Simulation summary

When ordered MgSn0.5Si0.5N2 (I-4) is calculated with PET-OMAD-S (machine-learned potential), the lowest optical phonon at the zone centre (negative if imaginary) is 217.2 cm⁻¹.
When ordered Hf0.5Zr0.5O2 (P-4m2) (at 16 GPa) is calculated with GGA-PBEsol (remark: without LO-TO splitting), the highest zone-center phonon frequency is 719 cm-1.
We ran SCAN on cubic SbNa3 (Fm-3m) and found that its calculated smallest direct gap is 1.020 eV. In experiments on SbNa3 (hexagonal, P63/mmc), the band gap is 1.1 eV (n-type photocathode).
We ran HSE on PbGeBi2 (P3m1) and found that its calculated band gap is 0.0 eV.
When ZnSnTe2 (I4/mcm) is calculated with DFT-LDA (remark: doubtful: it includes the strain energy of another functional's geometry), the formation energy is 0.1 eV/atom.
We ran GGA-PBE on B12GeC2 (Cm) ([001] axis strained by +2.4%, remaining dimensions unchanged) and found that its calculated band gap is 2.0 eV.
When CdSiCS (P3m1) is calculated with SevenNet-0 (machine-learned potential), the lowest optical phonon at the zone centre (negative if imaginary) is 96.46 cm⁻¹.
We ran GGA-PBEsol on Cd2BVO6 (R3) (in the unit cell of Mg2BVO6) and found that its calculated smallest direct gap is 2.509 eV.
When CuCoMn2Sb2 (P-4m2) is calculated with revPBE, the net magnetic moment is 1.3 μB/atom.
When ordered Mg0.5Cd0.5ScV (Cmmm) (ε_biax = +2.4% in the (001) plane) is calculated with GGA-PBE (remark: doubtful), the density of states within about 0.2 eV of the Fermi level is 0.635 states/eV per atom.
When Rb2Cs2PCl (R-3m) is calculated with PET-OMat-S (machine-learned potential), the lowest optical phonon at the zone centre (negative if imaginary) is 35.94 cm⁻¹.
When Ni3CoSi4 (R3) is calculated with GGA-PBE, the volume is 11 Å³/atom.
When manganese dioxide (MnO2) (Pa-3) (ferromagnetic (001) planes stacked antiferromagnetically) is calculated with GGA-PBEsol, the density is 5.777 g/cm³ and the mean distance to the nearest neighbour is 1.887 Å. As measured, MnO2 (pyrolusite, P42/mnm) has a density of 5.203 g/cm³ (from unit cell).
When barium nickel fluoride (BaNiF4) (Cmc21) (+0.75% [100] uniaxial strain) is calculated with GGA-PBEsol, the longest distance from Ba to its first shell of neighbours is 2.783 Å and the mean transverse strain is -0.329 %.
We ran GGA-PBEsol on ZnNi4La (P-6m2) and found that its volume is 14 Å³/atom.
We ran GGA-PBEsol on bütschliite CaK2C2O6 (+4.5% [1-100] uniaxial strain) and found that its hole mass (harmonic mean over directions) is 2.397 m_e, its energy relative to the unstrained cell is 7.326 meV/atom and its uniaxial stress, positive in tension is 3.827 GPa.
We ran GGA-PBE on Bi2Mg2Yb (P-3m1) (ε_biax = +2.4% in the (0001) plane) (remark: doubtful: the gap is so narrow that the bands may be crossed or inverted; 4f levels left out) and found that its calculated smallest direct gap is 0.090 eV. Experiment gives unstrained Bi2Mg2Yb (P-3m1) a band gap of 0.3 eV (powder, thermal gap from Arrhenius fit of intrinsic resistivity).
When HfZnAu2S4 (I-42m) is calculated with GGA-PBEsol, the formation energy is -0.6 eV/atom.
When SnHfSe4 (C2/m) (ε_biax = +3.6% in the (100) plane, all other strains zero) is calculated with PBE+D3(BJ), the mean distance to the nearest neighbour is 2.701 Å, the shortest distance from Sn to its first shell of neighbours is 2.734 Å and the longest distance from Sn to its first shell of neighbours is 2.842 Å.
When ZnSrS2 (R-3m) is calculated with MACE-MPA-0 (machine-learned potential), the elastic constant C11 is 70.58 GPa, the elastic constant C12 is 80.39 GPa, the elastic constant C13 is 40.97 GPa, the elastic constant C33 is 106.2 GPa and the elastic constant C44 is 16.75 GPa.
When NiPdSi2 (Pmn21) (ε_biax = -2% in the (100) plane) is calculated with GGA-PBE, the lattice constant a is 3.501 Å, the lattice constant b is 5.326 Å, the lattice constant c is 5.802 Å, the density is 6.794 g/cm³, the mean distance to the nearest neighbour is 2.349 Å and the shortest distance from Ni to its first shell of neighbours is 2.354 Å.
When WSbCl (P-6m2) (at 1 GPa) is calculated with GGA-PBE, the calculated band gap is 0.0 eV.
When ordered Ge0.25Si0.75C (Pmm2) (ε_biax = -3% in the (001) plane) is calculated with DFT-LDA, the density of states within about 0.2 eV of the Fermi level is 0.205 states/eV per atom, the energy relative to the unstrained cell is 28.36 meV/atom and the mean in-plane stress, positive in tension is -13.05 GPa.
We ran revTPSS on AgCoRhNb (Pmmm) (ε_biax = +3% in the (001) plane, all other strains zero) and found that its density of states within about 0.2 eV of the Fermi level is 0.284 states/eV per atom and its mean Fermi velocity is 3.560 10⁵ m/s.